DFT results

MnCoNi6 [P4/mmm], neutral Ni vacancy (next to 4 Mn and 8 Ni), 32-atom cell by DFT (PBE) → DOS within ~0.4 eV of EF 1.171 states/eV per atom, spin polarization around the Fermi energy -51.01 %, total spin moment ms of the cell 36.24 Bohr magnetons, largest atomic spin magnetic moment 3.388 Bohr magnetons
trigonal PdNiSi [P31m], Sn_Si center (next to 3 Ni and 6 Pd), 1/9 substitution by DFT (PBE) → DOS within ~0.4 eV of EF 0.234 states/eV per atom
rhombohedral PbTiO3 (PTO) [R3m] by DFT (PBE) → cell volume per atom 12.9 Å3/atom; vs experiment: PbTiO3 (P4mm): volume 12.67 Å³/atom (158 K, diffraction)
cubic Ti4C3N [Pm-3m], N_C^× center, 32-atom supercell, referenced to the pure elements by DFT (PBEsol) → formation energy -2.09 eV
fluorite-type PtGa2 [Fm-3m], Al substituting for Ga, 1 in 16 by vdW-DF-cx (remark: doubtful) → DOS within ~0.4 eV of EF 0.434 states/eV per atom
rhombohedral ScGaAlInO6 [R3] by DFT-LDA → bulk modulus 198 GPa
monoclinic HfPt2Se6 [C2/m] by MACE-MPA-0+D3(BJ) (machine-learned potential) → bulk modulus 44 GPa
TaMoS2Te2 [P-6m2], neutral Te-on-Ta antisite, 24-atom cell, from the pure elements by PBE+D3(BJ) → formation energy 4.66 eV
monoclinic ordered Hf0.5Zr0.5N [C2/m] by DFT (r2SCAN) → DOS within ~0.4 eV of EF 0.301 states/eV per atom
(11-20)-oriented rhombohedral CdBe4S3Se2 surface [R3m], thickness t = 3.6 Å by DFT (r2SCAN) → avg. NN distance rNN 2.077 Å, film thickness measured between the outermost atomic centers 2.765 Å, shortest interatomic distance 1.998 Å
monoclinic SnSi3Ge2N8 [Pm] by DFT (r2SCAN) (remark: doubtful) → harmonic mean of the directional hole effective masses 1.767 mₑ
triclinic Ta3Nb3P2N4 [P1] by DFT (PBE) → cell volume per atom 12.7 Å3/atom
monoclinic ordered Ta0.5Nb0.5C [C2/m] by DFT (PBE) → DOS within ~0.4 eV of EF 0.348 states/eV per atom
(100)-oriented orthorhombic Na2MgCl4 surface [Pbam], thickness t = 17.2 Å by HSE06@PBE → conduction band minimum below the vacuum level 2.54 eV
tetragonal ordered Sn0.125Ge0.875 [I-42m], V_Sn^× center, 32-atom simulation cell, Sn-rich chemical potentials by DFT (r2SCAN) (remark: doubtful: it includes the strain energy of another functional's geometry) → formation energy 3.22 eV
monoclinic ZnSiO3 (zinc metasilicate) [C2/m], (100) surface plane, thickness t = 11.8 Å by AM05 (remark: doubtful: it includes the strain energy of another functional's geometry) → surface energy γ 1.88 J/m^2
CoNi2Al3 [P-3m1], Sn substituting for Al (next to 2 Co and 6 Ni), 1 in 18 by PET-OMat-S (machine-learned potential) → substitutional energy 1.62 eV
NiSb2 [Pnnm], (001) surface, 9.7 Å film by DFT (PBE) → DOS within ~0.2 eV of EF 0.544 states/eV per atom
monoclinic Fe3Ni2 [C2/m] by PET-OMat-S (machine-learned potential) (remark: without LO-TO splitting) → highest-frequency Γ mode without LO–TO splitting 284 cm⁻¹
triclinic SnGeSi10 [P1] by DFT (PBE) → computed bandgap 0.29 eV
(11-20)-oriented hexagonal RuIr surface [P-6m2], thickness t = 5.4 Å by BLYP (remark: doubtful: it includes the strain energy of another functional's geometry) → surface energy γ 2.38 J/m^2
NbMoS2Se2 [Pm] by PBE+D3(BJ) → enthalpy of formation -0.94 eV/atom
cubic perovskite barium zirconate by DFT (PBE) → computed widest band gap in the vicinity of the Fermi level 3.159 eV, computed E_LUMO − E_HOMO 3.159 eV; vs experiment: band gap 5.3 eV (cubic perovskite)
W2Mo2S7Se [Pm], sheet, 2 layers by DFT (r2SCAN) (remark: doubtful) → ionization potential (IP) 5.19 eV